Experiment gives unstrained RuAl (Pm-3m) a resistivity of 14.3 μΩ cm (polycrystal, 300 K, van der Pauw). CsCl-type ruthenium monoaluminide ((001)-plane biaxial strain: -3%) was studied in PBEsol, where its resistivity from phonons at 300 K (in the basal plane) equals 6.289 μΩ cm, its resistivity from phonons at 300 K (along c) equals 6.220 μΩ cm, its electron-phonon coupling constant λ equals 0.358 and its electrons' mean free path at 300 K equals 9.367 nm.
TaTi2C3 (P-3m1) was studied in PBEsol, where its resistivity from phonons at 300 K (in the basal plane) equals 16.09 μΩ cm, its resistivity from phonons at 300 K (along c) equals 14.27 μΩ cm, its electron-phonon coupling constant λ equals 0.409 and its electrons' mean free path at 300 K equals 8.398 nm.
As measured, unstrained AuGa2 (Fm-3m) has a resistivity of 12.9 μΩ cm (293 K, quoted from Jan and Pearson) and a resistivity of 13 μΩ cm (295 K, quoted from Jan et al.). As measured, unstrained AuGa2 (fluorite, Fm-3m) has an electron–phonon coupling constant of 0.442 (single crystal, by McMillan's formula, from measured Tc, assuming mu* = 0.1). Within PBEsol, fluorite-type AuGa2 (uniaxial strain ∥ [001]: +3%, transverse dimensions constant) is found to have a resistivity from phonons at 300 K (in the basal plane) of 10.42 μΩ cm, a resistivity from phonons at 300 K (along c) of 9.716 μΩ cm, an electron-phonon coupling constant λ of 0.541 and an electrons' mean free path at 300 K of 10.69 nm.
Within r2SCAN, WMoCSi (P3m1, #156) is found to have a resistivity from phonons at 300 K (in the basal plane) of 31.82 μΩ cm, a resistivity from phonons at 300 K (along c) of 14.94 μΩ cm, an electron-phonon coupling constant λ of 0.339 and an electrons' mean free path at 300 K of 7.383 nm.
Experimentally, unstrained Li (bcc, Im-3m) has a resistivity of 8.5 μΩ cm and a resistivity of 8.55 μΩ cm (273 K). Experimentally, unstrained Li (phase not stated) has an electron–phonon coupling constant of 0.45 (point-contact (transport-like) lambda, free-electron model, point-contact spectroscopy). bcc elemental lithium ((001)-plane biaxial strain: -4.5%) was studied in r2SCAN, where its resistivity from phonons at 300 K (in the basal plane) equals 9.793 μΩ cm, its resistivity from phonons at 300 K (along c) equals 9.109 μΩ cm, its electron-phonon coupling constant λ equals 0.416 and its electrons' mean free path at 300 K equals 12.21 nm.
Within r2SCAN, TiW2CN2 (P-6m2, #187) is found to have a resistivity from phonons at 300 K (in the basal plane) of 19.47 μΩ cm, a resistivity from phonons at 300 K (along c) of 89.54 μΩ cm, an electron-phonon coupling constant λ of 0.163 and an electrons' mean free path at 300 K of 11.65 nm.
Measurements on Be (P63/mmc) at ambient pressure find a resistivity of 3.12 μΩ cm (in the basal plane, 298 K). Within PBEsol, beryllium (Be) (P6_3/mmc, #194) (under 5 GPa) (remark: doubtful) is found to have a resistivity from phonons at 300 K (in the basal plane) of 2.796 μΩ cm.
When unstrained NiAs (niccolite, P63/mmc) is measured, the resistivity is 200 μΩ cm (natural mineral sample). nickeline (nickel monoarsenide) ((0001)-plane biaxial strain: +2%) was studied in r2SCAN, where its resistivity from phonons at 300 K (in the basal plane) equals 16.37 μΩ cm, its resistivity from phonons at 300 K (along c) equals 17.95 μΩ cm, its electron-phonon coupling constant λ equals 0.564 and its electrons' mean free path at 300 K equals 5.564 nm.
Experiment gives TiAl (phase not stated) a resistivity of 48.5 μΩ cm (fused sample). Within r2SCAN, γ-titanium monoaluminide (P4/mmm, #123) is found to have a resistivity from phonons at 300 K (in the basal plane) of 14.50 μΩ cm, a resistivity from phonons at 300 K (along c) of 26.32 μΩ cm, an electron-phonon coupling constant λ of 0.382 and an electrons' mean free path at 300 K of 6.128 nm.
In the lab, unstrained Ca (Fm-3m) shows a resistivity of 3.36 μΩ cm (293 K). In the lab, unstrained Ca (fcc, Fm-3m) shows a resistivity of 3.4 μΩ cm (293 K). fcc calcium metal ((001)-plane biaxial strain: -1.5%) was studied in PBEsol, where its resistivity from phonons at 300 K (in the basal plane) equals 10.17 μΩ cm, its resistivity from phonons at 300 K (along c) equals 10.28 μΩ cm and its electrons' mean free path at 300 K equals 15.50 nm.
In experiments on Ag (Fm-3m), the resistivity is 1.6 μΩ cm (300 K) and the electron–phonon coupling constant is 0.1 (empirical, from tunnelling, Tc and specific heat). In experiments on Ag (cubic, Fm-3m), the resistivity is 1.59 μΩ cm (293 K). Within r2SCAN, 4H-Ag (P63/mmc) is found to have a resistivity from phonons at 300 K (in the basal plane) of 1.970 μΩ cm, a resistivity from phonons at 300 K (along c) of 1.883 μΩ cm, an electron-phonon coupling constant λ of 0.151 and an electrons' mean free path at 300 K of 45.63 nm.
In experiments on unstrained CuAl2 (I4/mcm), the resistivity is 6 μΩ cm. In experiments on unstrained CuAl2 (I4/mcm), the resistivity is 6.5 μΩ cm (295 K). Within r2SCAN, CuAl2 (P-3m1) (on the lattice of NiAl2) is found to have a resistivity from phonons at 300 K (in the basal plane) of 3.396 μΩ cm, a resistivity from phonons at 300 K (along c) of 6.459 μΩ cm, an electron-phonon coupling constant λ of 0.228 and an electrons' mean free path at 300 K of 26.86 nm.